Simulation summary

PBE0 run on vanadium chloride (VCl₃) [R3̄] (remark: not the ground state) finished: largest spin moment on one atom = 1.860 μB
DFT-LDA run on indium gallium sulfide (InGaS₂) [P6₃mc], under biaxial strain of -1.5% in the (0001) plane finished: mean electron effective mass = 0.16 m_e
DFT-LDA run on Cd4TeS3 [P-43m], +1.6% uniaxial strain along [111] finished: lowest optical phonon at the zone centre (negative if imaginary) = 45.14 cm⁻¹
HSE06@PBE run on HfZrSnGeO₈ [Pm], -1.5% uniaxial deformation along [001] finished: calculated smallest direct gap = 3.894 eV
SevenNet-l3i5 (machine-learned potential) run on Hf₅CN₄ [R3̄m] (remark: without LO-TO splitting) finished: highest zone-center phonon frequency = 582 cm-1
MACE-MPA-0 (machine-learned potential) run on AlB4N5 [R3m] finished: volume = 7 Å³/atom
optB88-vdW run on lithium silver chloride (LiAgCl₂) [R3̄m], -1.6% uniaxial deformation along [11̄00] (remark: without LO-TO splitting) finished: highest zone-center phonon frequency = 299 cm-1
rSCAN run on FePdNiPt intermetallic [P4/mmm] finished: density of states within about 0.2 eV of the Fermi level = 0.628 states/eV per atom, spin polarisation near the Fermi level = -53.71 %, largest spin moment on one atom = 3.362 μB
GGA-PBEsol run on Sc2InAlN4 [R-3m] finished: volume = 11 Å³/atom
SCAN run on yttrium scandium indium nitride (Y₂Sc₅InN₈) [C222] finished: calculated smallest direct gap = 0.890 eV
MACE-MPA-0 (machine-learned potential) run on ScTaGeO [P6̄m2] (remark: without LO-TO splitting) finished: highest zone-center phonon frequency = 424 cm-1
PET-OMat-S (machine-learned potential) run on Co₄GeSi₃ [P2₁], +1% uniaxial deformation along [001] finished: energy relative to the unstrained cell = 0.896 meV/atom, uniaxial stress, positive in tension = 2.538 GPa
GGA-PBEsol run on MoPt2Ni3Si6 [P4mm] finished: density = 8.906 g/cm³, mean distance to the nearest neighbour = 2.361 Å, lattice constant a = 3.235 Å, lattice constant c = 14.80 Å, mean distance from the Mo site to its 6 nearest neighbours = 2.559 Å
GGA-PBEsol run on Cd₅S₃Se₂ [R3m] finished: hole mass (harmonic mean over directions) = 0.228 m_e
r2SCAN meta-GGA run on TiGeSiO6 [P2] finished: calculated smallest direct gap = 4.837 eV
r2SCAN meta-GGA run on Si₃SnC₂ [P321] finished: volume = 15 Å³/atom
MS2 run on tungsten sulfide (WS₃) [P4/ncc], P = 3 GPa finished: calculated smallest direct gap = 1.126 eV
GGA-PBEsol run on silver copper chloride (AgCuCl₂) [P3m1] finished: formation energy = -0.4 eV/atom
GGA-PBEsol run on Cu2CdSnTe4 [I-42m] finished: lattice constant a = 6.188 Å, lattice constant c = 12.25 Å, density = 6.147 g/cm³, mean distance to the nearest neighbour = 2.615 Å, shortest distance from Cd to its first shell of neighbours = 2.805 Å, longest distance from Cd to its first shell of neighbours = 2.805 Å; vs lab value: a = 6.198, c = 12.256 Å (stannite, 300 K), density = 6.127 g/cm³ (stannite, 300 K, X-ray)
r2SCAN meta-GGA run on zirconium tungsten titanium silicide (Zr₂WTiSi₄) [Pm] finished: volume = 16 Å³/atom
rev-vdW-DF2 run on zincblende HfC finished: volume = 16 Å³/atom
r2SCAN meta-GGA run on palladium tantalum niobium telluride (PdTaNbTe₆), isolated sheet finished: density of states within about 0.2 eV of the Fermi level = 0.220 states/eV per atom
optB88-vdW run on NbWS₃Se [C2/m], under biaxial strain of +1.5% in the (100) plane (remark: doubtful) finished: density of states within about 0.4 eV of the Fermi level = 0.461 states/eV per atom
PBE+D4 run on Cd₂Zn₂S₃Se [P3m1], +1.5% uniaxial deformation along [0001] finished: volume = 23 Å³/atom
GGA-PBE run on titanium gallium nitride (Ti₃GaN₄) [Pm3̄m] finished: formation energy = -1.2 eV/atom
rigid-ion Morse (force field) run on zinc tin oxide (ZnSnO₃) [R3̄], cell parameters taken from ZnGeO₃ finished: bulk modulus = 325 GPa
GGA-PBE run on MoSn₂ intermetallic [P6₂22] finished: calculated band gap = 0.2 eV
r2SCAN meta-GGA run on W₂SSe₃, isolated sheet, +2% in-plane uniaxial strain perpendicular to the shortest lattice vector (remark: doubtful) finished: electron affinity = 3.7 eV
GGA-PBE run on ZrSn₂SSe₅, isolated sheet, cell parameters taken from TiSn₂SSe₅ finished: mean distance to the nearest neighbour = 2.660 Å, height between the outermost atoms = 3.401 Å, mean distance from the Zr site to its 6 nearest neighbours = 2.707 Å
GGA-PBE run on SiGe₃ [P3m1], under biaxial strain of +1.5% in the (0001) plane finished: calculated band gap = 0.0 eV
GW (G0W0@PBE) run on MoSSe [P6̄m2], under biaxial strain of +1% in the (0001) plane (remark: doubtful) finished: calculated band gap = 0.9 eV; vs lab value: MoSSe (P3m1): optical gap = 1.68 eV (film, 1 layer, photoluminescence)
SevenNet-0 (machine-learned potential) run on RbZn₂BO₃H₂ [R32] (remark: doubtful: it relaxed to a cell whose proportions differ from the given one's by over 8%) finished: shear modulus (Hill average) = 16.40 GPa, Young's modulus (Hill average) = 40.10 GPa, elastic constant C11 = 92.42 GPa, elastic constant C12 = 33.32 GPa, elastic constant C13 = 1.78 GPa, elastic constant C33 = 22.05 GPa